Benchmark for tetragonal TmAgTe2

### Lattice constant a
| source | value | notes |
|---|---|---|
| measured | 7.091 Å | low-temperature tetragonal, powder XRD |
| PBEsol | 6.921 Å | calculated |

### Transverse speed of sound
| source | value | notes |
|---|---|---|
| measured | 1.625 km/s | polycrystal |
| r2SCAN+rVV10 | 1.79 km/s | calculated |

### Longitudinal speed of sound
| source | value | notes |
|---|---|---|
| measured | 2.81 km/s | polycrystal |
| r2SCAN+rVV10 | 3.28 km/s | calculated |